ordered WS$_{0.5}$Se$_{1.5}$ (space group P3m1, no. 156), -3.6% biaxial strain in the (0001) plane by DFT-LDA -> computed lowest direct bandgap 1.515 eV
ZnSiN$_{2}$ (zinc silicon nitride) (space group P3m1, no. 156), -1% uniaxial strain along [0001] by GW (G0W0@LDA) -> computed lowest direct bandgap 2.056 eV
LuInAsCl, two-dimensional (2D) nanosheet by PBE0@PBE -> computed lowest direct bandgap 3.543 eV
TiO$_{2}$ (titania) (space group P6$_{2}$22, no. 180) by rVV10 -> computed lowest direct bandgap 3.496 eV [experimental value: TiO2 (anatase, I41/amd): smallest direct gap = 3.98 eV (experiment quoted from earlier work)]
ordered Sn$_{0.5}$Si$_{0.5}$O$_{2}$ (space group Pc, no. 7), +2% biaxial strain in the (001) plane by DFT-LDA -> computed lowest direct bandgap 2.555 eV
zincblende gallium(III) arsenide by HSE06 hybrid DFT -> computed lowest direct bandgap 0.942 eV [experimental value: band gap = 1.42 eV (cubic, direct)]
Na$_{2}$VNbO$_{6}$ (space group Fm$\bar{3}$m, no. 225) by DFT-LDA -> computed lowest direct bandgap 0.533 eV
Zn$_{3}$S$_{2}$Se (space group P6$_{3}$mc, no. 186) by HSEsol -> computed lowest direct bandgap 2.652 eV
perovskite yttrium chromite, spins alternating (010) planes by HSE06 hybrid DFT -> computed lowest direct bandgap 4.035 eV, maximum spin magnetic moment on a single atom 2.859 μB [experimental value: YCrO3 (Pnma): ordered moment = 2.96 μB (for Cr, 4.2 K)]
ordered SnS$_{1.25}$Se$_{0.75}$ (space group Cm, no. 8), Cm order with 46% unlike pairs by HSE06@PBE -> computed lowest direct bandgap 1.286 eV [experimental value: SnS1.25Se0.75 (alloy, P-3m1): optical gap = 1.71 eV (300 K, piezoreflectance)]
InF$_{3}$ (indium(III) fluoride) (space group R$\bar{3}$c, no. 167), at 5 GPa by HSE06@PBE -> computed lowest direct bandgap 6.447 eV [experimental value: InF3 (R-3c) at ambient pressure: band gap = 8.2 eV]
ordered W$_{0.75}$Mo$_{0.25}$Se$_{2}$ (space group P$\bar{6}$m2, no. 187) by DFT-LDA -> computed lowest direct bandgap 1.348 eV
wurtzite-stannite copper zinc tin sulfide by HSEsol -> computed lowest direct bandgap 1.180 eV
C (carbon), two-dimensional (2D) nanosheet, +4.8% uniaxial strain in its plane, at right angles to a shortest lattice vector, other dimensions held by SCAN (remark: doubtful: the gap is so narrow that the bands may be crossed or inverted) -> computed lowest direct bandgap 0.022 eV
ordered Si$_{0.5}$Ge$_{0.5}$ (space group Cm, no. 8) by GW (G0W0@PBE) -> computed lowest direct bandgap 1.470 eV
GeSe (germanium monoselenide), two-dimensional (2D) nanosheet by DFT (PBE) -> computed lowest direct bandgap 1.130 eV